Simulation summary

crystal, symmetry, case, functional, calculated smallest direct gap [eV], measured
rhombohedral C3Si3N8, "R-3m, No. 166", -, DFT-PBEsol, 0.483, -
orthorhombic Ta2O5, "Cmmm, No. 65", -0.8% biaxial strain in the (001) plane, DFT-PBEsol, 2.675, "unstrained Ta2O5 (Amm2): band gap 4.0 eV (powder, diffuse reflectance)"
tetragonal Cd3SeTe2, "I-4m2, No. 119", -, DFT (LDA), 0.545, -
wurtzite InP, P63mc, -, PBE0, 2.034, "InP (P63mc): band gap 1.42 eV (nanostructure, 300 K, photoluminescence)"
tetragonal ZrGeO4, "I41/a, No. 88", -, DFT-PBE, 3.852, -
rhombohedral ordered AlAs0.5Sb0.5, "R3m, No. 160", +2% uniaxial strain along [11-20], GW (G0W0 from PBE), 1.115, -
monoclinic In2GeSiO7, "Cm, No. 8", -3% biaxial strain in the (001) plane, PBE+D3, 2.772, -
tetragonal Cd7S5Se2, "I-4m2, No. 119", +2.25% shear strain between [001] and [110], DFT (LDA), 0.579, -
orthorhombic SiO2, "C2221, No. 20", -, DFT-PBE, 5.766, "SiO2 (P42/mnm): optical gap 8.75 eV (single crystal, 290 K, optical absorption threshold)"
rocksalt CaTe, -, -1% uniaxial strain along [001], GW (G0W0 from PBE), 3.905, -
tetragonal KBa4Bi3O, "I4/mcm, No. 140", -, HSEsol, 1.307, -
trigonal SnGe2SeTe2, "P3m1, No. 156", +1.5% biaxial strain in the (0001) plane, DFT (LDA), 0.320, -
wurtzite Si0.5Ge0.5, -, -, GW (G0W0 from PBE), 1.093, -
tetragonal Na4Ag4Se2TeS, "I4mm, No. 107", +1.6% uniaxial strain along [100], HSE06@PBE, 1.138, -
SnS2, -, sheet, DFT-HSE06, 2.105, -
orthorhombic P2Se5, "Fdd2, No. 43", -, HSE03, 1.094, -